Crystal & Symmetry & Case & expt. & Method & Result \\
\hline
In4N3P & Pm & As substituting for N (site 2 of 3), site fraction 1/12 & - & HSE06 & substitution energy 0.09 eV \\
Ga2S2Te & I41md & - & - & HISS & theoretical widest gap near the Fermi level 3.458 eV; theoretical gap between filled and empty levels 3.458 eV \\
Cu2ZnBr4(1 0 1) & I-42m & 14.9 Å slab & - & EV93 & electron affinity 3.13 eV \\
CoPtSi & F-43m & - & - & MACE-MPA-0 (machine-learned potential) & lowest optical phonon at the zone centre (negative if imaginary) 206.7 cm⁻¹ \\
chalcopyrite zinc silicon arsenide & - & Co substituting for Zn, site fraction 1/8 & undoped ZnSiAs2 (I-42d): band gap = 1.7 eV & DSH & theoretical widest gap near the Fermi level 1.585 eV; theoretical gap between filled and empty levels 1.585 eV; net spin moment of the cell 3 μB; largest spin moment on one atom 2.708 μB \\
trinickel silicide (Ni3Si) & Pm-3m & - & - & optB86b-vdW & density of states within about 0.4 eV of the Fermi level 0.657 states/eV per atom \\
InBiS & C2/m & - & - & PET-OMat-S+D3(BJ) (machine-learned potential) & formation energy -0.35 eV/atom \\
VIn2Ga2 & Fmmm & - & - & MACE-MPA-0 (machine-learned potential) & volume 22.0 Å³/atom \\
rock-salt zirconium nitride(0 0 1) & Fm-3m & 9.1 Å slab & - & HSE06 & density of states within about 0.2 eV of the Fermi level 0.362 states/eV per atom \\
CaMnNiP2 & I-4m2 & (100) surface, 3.8 Å film & - & PBEsol & surface energy 1.55 J/m2 \\
Zr10Cu4InGa & Cmmm & - & - & PBEsol & density of states within about 0.4 eV of the Fermi level 0.857 states/eV per atom; energy of mixing from Zr5Cu2In and Zr5Cu2Ga in the I4/mmm structure 4.317 meV/atom \\
lanthanum platinum borocarbide (LaPt2B2C) & I4/mmm & (1 0 0) face, 7.7 Å slab & - & r2SCAN & density of states within about 0.2 eV of the Fermi level 0.427 states/eV per atom \\